Calculated properties

Na2BO2(OH) in #62 by r²SCAN → atomic volume 10.4 Å³ per atom [experiment: volume 10.67 Å³/atom (diffraction)]
CsRbCr2F6 in #83 by r2SCAN+U → magnetic moment per atom 0.00 Bohr magnetons per atom
Gd2GeBr2 in #164 by r2SCAN+rVV10 → E_f -1.64 eV per atom
(H3O)Cl·H2O in #8, spin-paired calculation by optB86b-vdW → E_f -0.97 eV per atom
Ag5Fe3Al2S10 in Pm by r²SCAN → computed band gap E_g 0.67 eV
cuprous fluoride in #152 by r2SCAN+D4 → density 5.79 g/cm^3
EuCuSeF in P4/nmm by r2SCAN+U, with Eu²⁺ and U = 5 eV → E_g (r2SCAN+U, 4f electrons included) 1.58 eV
Ca2(CN2)Te in #12, gap: G0W0 by the Bethe-Salpeter equation (on r2SCAN's bands) → BSE binding energy of the lowest singlet exciton 0.410 eV, ΔE_ST 40.1 meV
KYSe2 in #166 by r2SCAN+rVV10 → density 4.16 g/cm^3, energy of cohesion 4.73 eV per atom
BaYCuCoO5 in #129 by r²SCAN → computed direct gap E_g^dir 0.57 eV
LaCl in Fm-3m by GGA-PBE → density 5.77 g/cm^3, decomposition energy (negative if stable) 100 meV/atom, energy of cohesion 4.37 eV per atom, DOS(E_F) 0.73 per eV per atom
YCuOS in #129 by r2SCANh → E_f -2.29 eV per atom
Li3Tl2Al2F11 in P1 by r²SCAN → magnetic moment per atom 0.00 Bohr magnetons per atom
BaIn4 in #139 by r²SCAN → atomic volume 30.3 Å³ per atom
In3Hf4Ta3O20 in #4 by r2SCANh → atomic volume 11.4 Å³ per atom
Rb2FeCrF6 in I4/mmm by r2SCAN+U → E_AFM − E_FM at the same geometry -12.7 meV per magnetic atom, Δ(E_AFM − E_FM) per +1% volumetric strain 0.97 meV per magnetic atom, relative volume excess of the ferromagnetic state over the antiparallel spin state 0.37 %, ratio of local moment magnitudes in the ferromagnetic state to those in the antiferromagnetic state 1.00, proportion of the energy gain from antiparallel spin ordering removed by expanding the cell volume by 1% 7.6 %, E_↑↑ − E_↑↓ with the same cell and atomic positions for both spin configurations 13 meV per magnetic atom
Gd3CNH2 in #164 by r2SCAN+rVV10 → atomic volume 14.9 Å³ per atom
Na4Cu5O10 in C2/m by r²SCAN → magnetic moment per atom 0.05 Bohr magnetons per atom
GeICl in #156 by r2SCAN+D4 → energy cost of exfoliation per unit area (ΔE_exf) 10.6 meV Å⁻²
NaRuO3 in #52 by r²SCAN → atomic volume 11.6 Å³ per atom
potassium fluoroborate in #216 by GGA-PBE → atomic volume 32.5 Å³ per atom [experiment: KBF4 (Pnma): volume 11.61 Å³/atom (diffraction)]
LuSbF6 in Cm by PBE0 → computed direct gap E_g^dir 6.85 eV, density 6.58 g/cm^3, decomposition energy (negative if stable) 138 meV/atom
Li2Mg(CO3)2 in #2 by r2SCAN+rVV10 → bulk modulus K 80 GPa
Pt2MnAl in #139 by r²SCAN → maximum magnetic moment on an individual atom 3.97 μ_B, μ_0M_s 0.88 T, magnitude of the spin polarisation P at the Fermi energy 15 %, magnetic energy difference ΔE = E_other − E_FM (lowest-energy other order) 53 meV per magnetic atom